First-principles data

PBEsol run on Cu2GeS3 [Imm2], +1.2% uniaxial strain along [001] (remark: without LO-TO splitting) finished: top zone-centre optical mode = 386 cm-1
r2SCAN run on Ag2CaS2 [#164] finished: hole conductivity effective mass (directional harmonic mean) = 0.485 m₀
HSE06 run on Ag2KRbSe2 [#99] finished: computed electronic band gap = 1.4 eV
PBE0 run on stannite CdCu2S4Sn, -1.2% [001] uniaxial strain finished: computed direct gap Eg,dir = 1.835 eV, E_strain = 0.416 meV atom⁻¹, uniaxial stress (+ tensile, − compressive) = -0.507 GPa [expt.: unstrained CdCu2S4Sn (I-42m): band gap 1.45 eV]
PET-MAD-S 1.6 (machine-learned potential) run on YGaF6 [R-3] finished: Hill-averaged shear modulus GH = 23.42 GPa, VRH Young's modulus = 46.70 GPa, c11 = 41.90 GPa, c12 = -19.54 GPa, c13 = 17.64 GPa, c33 = 70.80 GPa
PBEsol run on AgSiY2 [#38] finished: compression modulus = 80 GPa
PBEsol run on O2RbSc [#194], +2% [1-100] uniaxial strain, lateral dimensions fixed finished: static dielectric constant = 20
PET-OMAD-S (machine-learned potential) run on Al5PSb4 [R3m] finished: lowest zone-centre optic mode frequency (negative when imaginary) = 37.36 cm-1, mean phonon thermal conductivity κph at a temperature of 300 K = 20.70 W/mK, κph(300 K) perpendicular to the c axis = 22.91 W/mK, average lattice thermal conductivity of the isotopically pure crystal at 300 K = 20.95 W/mK
r2SCAN+SOC run on Sr2Fe2OS2Cl2 [I4/mmm], -1% uniaxial strain along [001] finished: mean density of states in a window of roughly ±0.2 eV centred on EF = 0.341 states/eV per atom, maximum local spin moment = 3.572 μB, maximum absolute site-resolved orbital moment m_orb = 0.039 μB
r2SCAN run on Pt2ScZn3 [#191] finished: computed electronic band gap = 0.0 eV
PBEsol+DMFT run on Sc2TiInO [P4/mmm], on the lattice of Sc2TiAlO finished: largest persistent d-electron local moment in the paramagnet = 0.474 μB, largest instantaneous d-shell magnetic moment = 1.684 μB, ratio of the quasiparticle effective mass to the band mass = 1.339
r2SCAN+rVV10+SOC run on Al4TeSeS2 [R3m], at 1 GPa finished: computed direct gap Eg,dir = 1.423 eV
MACE-MPA-0 (machine-learned potential) run on Ni2RuV [#123] finished: Hill-averaged shear modulus GH = 119.4 GPa, VRH Young's modulus = 305.8 GPa, c11 = 337.8 GPa, c12 = 195.2 GPa, c13 = 164.2 GPa, c33 = 369.4 GPa
HSE06 run on BiMgRb [#129], -0.75% (110) biaxial strain finished: computed electronic band gap = 0.9 eV
PBEsol run on CdHgMg2Te4 [#82] (remark: doubtful) finished: one-third of the trace of the high-frequency dielectric tensor = 7.829, long-wavelength index of refraction (isotropic average) = 2.798
AM05 run on Ba2O6SnZr [#225], under an applied pressure of 1.5 GPa finished: computed electronic band gap = 4.2 eV [expt.: BaZr0.5Sn0.5O3 (alloy, Pm-3m) at ambient pressure: band gap 4.2 eV (UV-vis diffuse reflectance at room temperature)]
HSE12s run on In3Ti [#139] finished: lowest zone-centre optic mode frequency (negative when imaginary) = 78.69 cm-1
r2SCAN run on AsAu2CuS4 [#121] finished: mean density of states in a window of roughly ±0.2 eV centred on EF = 0.108 states/eV per atom
AM05 run on ordered In0.375Ga0.625Sb [#160] finished: computed electronic band gap = 0.0 eV
PBEsol run on BaRh2GeAs [Fmm2] finished: average volume per atom = 21 Å3/atom
DD-r2SCANH run on Ge2HfO8Sn [#10] finished: computed electronic band gap = 4.3 eV
rigid-ion Morse (force field) run on O9Sr3Ti2Zr [#164] finished: average volume per atom = 13 Å3/atom
HSE03 run on AuInNiPd [#47] (remark: without LO-TO splitting) finished: top zone-centre optical mode = 194 cm-1
optB88-vdW run on BrClGe [#31] finished: computed electronic band gap = 2.1 eV